Computed values

When CdHgZnSe₃ [P3m1] is calculated with GGA-PBE, the formation energy is -0.48 eV/atom.
When ordered AlP₀.₈As₀.₂ [I4̄] is calculated with GGA-PBE, the formation energy is -0.60 eV/atom.
We ran GGA-PBE on CdFe₃O₄ [Fmmm] (remark: not the ground state) and found that its formation energy is -0.88 eV/atom.
We ran GGA-PBEsol on PtPdNi₂Ge₄ [Pm] and found that its formation energy is -0.44 eV/atom.
We ran revPBE on YScB₄ [Immm] (remark: doubtful: it includes the strain energy of another functional's geometry) and found that its formation energy is -0.65 eV/atom.
Measurements on BN (F-43m) find a formation enthalpy of -266.8 kJ/mol (cubic (c-BN), 298 K, fluorine combustion calorimetry). When c-boron nitride is calculated with r²SCAN+rVV10 (remark: doubtful: it includes the strain energy of another functional's geometry), the formation energy is -1.43 eV/atom.
When ordered HfGe₀.₅Si₁.₅N₄ [Pm] is calculated with PET-OMAD-S (machine-learned potential), the formation energy is -1.11 eV/atom.
Measurements on GeTe (R3m) find a formation enthalpy of -33.4 kJ/mol (298 K). When α-GeTe [R3m] is calculated with GGA-PBE, the formation energy is -0.09 eV/atom.
When BaSr3Al2Nb2O12 [I4mm] is calculated with SevenNet-l3i5 (machine-learned potential), the formation energy is -2.88 eV/atom.
We ran PBE+D3(BJ) on a 2D sheet of antimony telluride (Sb₂Te₃) [R3̄m] (1 monolayer) and found that its formation energy is -0.04 eV/atom.
When Ge₂Sb₂Se₅ [P3̄m1] is calculated with rev-vdW-DF2, the formation energy is -0.26 eV/atom.
We ran GGA-PBE on PbCdF₄ [R3̄m] and found that its formation energy is -2.27 eV/atom.
We ran MACE-MPA-0 (machine-learned potential) on MgCdSn2O6 [Cm] and found that its formation energy is -1.84 eV/atom.
When ordered W₀.₇₅Mo₀.₂₅Se₁.₂₅S₀.₂₅Te₀.₅ [Pm] is calculated with r²SCAN+D3(BJ), the formation energy is -0.54 eV/atom.
We ran r²SCAN on Hf2ZrSnO8 [Cm] and found that its formation energy is -3.25 eV/atom.
In experiments on ZrS2 (P-3m1), the formation enthalpy is -135.3 kcal/mol, or -1.956 eV/atom (298 K). We ran r²SCAN+D3(BJ) on zirconium disulfide (ZrS₂) [P2₁/c] and found that its formation energy is -1.85 eV/atom.
As measured, TiO2 (phase not stated) has a formation enthalpy of -944.7 kJ/mol (298 K). When titanium dioxide (TiO₂) [Pnma] is calculated with AM05 (remark: doubtful: it includes the strain energy of another functional's geometry), the formation energy is -3.09 eV/atom.
We ran GGA-PBE on ordered Mg₀.₅Zn₁.₅SnS₁.₅Se₁.₅ [P31m] and found that its formation energy is -0.59 eV/atom.
When Ni₃In₂Sb₂ [C2/m] is calculated with PET-OMat-S (machine-learned potential), the formation energy is -0.19 eV/atom.
When Cs2PbSnICl5 [Pmmm] is calculated with GGA-PBE, the formation energy is -1.43 eV/atom.
We ran SevenNet-l3i5 (machine-learned potential) on MgZn₂In₂O₆ [R3m] and found that its formation energy is -1.66 eV/atom.
We ran vdW-DF-C09 on ordered ZnSn₀.₅Si₀.₅N₂ [Pc] and found that its formation energy is -0.67 eV/atom.
Measurements on MgTiO3 (R-3) find a formation enthalpy of -1570 kJ/mol (298 K, Kubaschewski's thermochemical tables). We ran r²SCAN on magnesium titanate (MgTiO₃) [C2/m] and found that its formation energy is -3.23 eV/atom.
Measurements on CuInS2 (I-42d) find a formation enthalpy of -221.7 kJ/mol. We ran PET-OMAD-S+D3(BJ) (machine-learned potential) on chalcopyrite copper indium sulfide and found that its formation energy is -0.55 eV/atom.
When ordered ScIn₀.₅Ga₁.₅Al₃P₆ [P1] is calculated with LDA, the formation energy is -0.53 eV/atom.
We ran MACE-MPA-0 (machine-learned potential) on GaAlO3 [R-3c] and found that its formation energy is -2.49 eV/atom.
We ran GGA-PBE on In3PAsSb [P3m1] (remark: doubtful: it includes the strain energy of another functional's geometry) and found that its formation energy is -0.15 eV/atom.
When ordered Ta₀.₅Nb₀.₅ [Cmmm] is calculated with AM05 (remark: doubtful: it includes the strain energy of another functional's geometry), the formation energy is 0.00 eV/atom.
When NaAgSc₂Te₄ [P4/mmm] is calculated with GGA-PBE, the formation energy is -0.82 eV/atom.
When Ru₃Cu [P6̄m2] is calculated with PET-OMAD-S (machine-learned potential), the formation energy is 0.13 eV/atom.
We ran WC on HfMoN₂O₂ [C2/m] (remark: doubtful: it includes the strain energy of another functional's geometry) and found that its formation energy is -1.65 eV/atom.
We ran r²SCAN on Ru₃Ga₄ [C2/m] (remark: doubtful: it includes the strain energy of another functional's geometry) and found that its formation energy is -0.06 eV/atom.